| Crystal | Space group | System | Method | Remark | Calculated band gap [eV] | experiment |
|---|---|---|---|---|---|---|
| SrCaSn2O6 | Imm2 | - | revPBE | - | 2.43 | - |
| Zr2CN | P4/mmm | +3% uniaxial strain along [001] | r2SCAN | - | 0.00 | - |
| tetragonal Sr$_2$TiRuO$_6$ | P4/mmm, no. 123 | in the Ba$_2$TiRuO$_6$ lattice | r2SCAN | - | 0.00 | - |
| trigonal CaZn$_2$Sb$_2$ | P-3m1, no. 164 | pressurized to 0.5 GPa | PBE | - | 0.00 | CaZn2Sb2 (P-3m1) at ambient pressure: band gap 0.26 eV (polycrystal, thermal gap from the Seebeck maximum) |
| monoclinic ordered Mg$_{0.25}$Zn$_{0.75}$S | Pm, no. 6 | under uniaxial strain of +2.4% in the [010] direction | HSE06@PBE | - | 3.50 | Mg0.25Zn0.75S (alloy, P63mc): band gap 3.95 eV (film, 300 K, optical transmission) |
| TaMo3S5Se3 | P3m1 | - | r2SCAN+D3(BJ) | - | 0.00 | - |
| AgMgHBr2 | Pmmm | - | HSE06@PBE | - | 3.21 | - |
| ferroelectric LiTaO$_3$ | R3c, no. 161 | - | HSE06 | - | 5.38 | band gap 4.8 eV (powder, UV-vis diffuse reflectance) |
| orthorhombic BaFe$_2$P$_2$I$_2$ | Immm, no. 71 | - | PBEsol | - | 0.00 | - |
| marcasite-type RuP$_2$ | Pnnm, no. 58 | - | HSE06 | - | 1.08 | band gap 0.8 eV (298 K, handbook value) |
| rhombohedral ordered RuGe$_{0.75}$Si$_{0.25}$ | R3, no. 146 | -1% (11-20) biaxial strain | PBE | doubtful: the gap is so narrow that the bands may be crossed or inverted | 0.10 | - |
| tetragonal SiPb | I-4m2, no. 119 | - | LDA (VWN) | - | 0.00 | - |
| orthorhombic Al$_4$O$_5$ | Cmcm, no. 63 | pressurized to 5 GPa | HSE06@PBE | - | 1.67 | - |
| Ca2CdGe | Fmmm | -1% uniaxial strain along [001] | revPBE | - | 0.00 | - |
| cubic Rb$_2$KAsF$_6$ | Fm-3m, no. 225 | in the Rb$_2$KInF$_6$ lattice | HSEsol | - | 5.85 | - |
| BiNbC2 | P63mc | - | r2SCAN | - | 0.00 | - |
| rhombohedral PbSrNF | R3m, no. 160 | - | MS2 | - | 1.58 | - |
| orthorhombic ordered Sc$_{0.75}$In$_{0.25}$N | Cmmm, no. 65 | under uniaxial strain of +2% in the [001] direction | GLLB-SC | - | 2.33 | - |
| InGaAl4As6 | C222 | +2.4% biaxial strain in the (001) plane, other dimensions held | HSE06@PBE | - | 1.52 | - |
| SnSi2CGe2 | I-4m2 | - | rev-vdW-DF2 | - | 0.00 | - |
| GeTeO4 | Cmmm | - | HSE06@PBE | - | 1.32 | - |
| rhombohedral Sc$_2$O$_3$ | R-3c, no. 167 | - | HSEsol | - | 6.00 | Sc2O3 (Ia-3): band gap 5.7 eV |
| magnesite (MgCO3) | R-3c | - | PBE | - | 5.04 | - |
| Ge$_4$NBr$_4$Cl | - | nanosheet | PBE | - | 2.12 | - |